Computed values

compound  symmetry  system  expt.  theory  remark  result
zinc-blende CdSe  F-43m  -  CdSe (P63mc): volume = 28.05 Å³/atom (diffraction)  mBEEF  -  mean atomic volume 29.3 Å³ per atom
ScZr2Ga6  P6/mmm  -  -  PET-OMat-S (machine-learned potential)  doubtful: it relaxed to a cell whose proportions differ from the given one's by over 8%  elastic stiffness constant C44 62.62 GPa; polycrystalline Poisson's ratio ν (Hill average) 0.317; longitudinal acoustic velocity (polycrystalline average) 4.627 km/s; speed of sound (shear waves, polycrystal) 2.397 km/s; θ_D from the mean sound velocity 305.3 K
SrAu2CuGe  Imm2, no. 44  -  -  BEEF-vdW  -  E_form -0.39 eV per atom
Mg2ScPd2  C2/m, no. 12  uniaxial [001] strain of +0.8%  -  MS-B86bl  -  mean atomic volume 17.9 Å³ per atom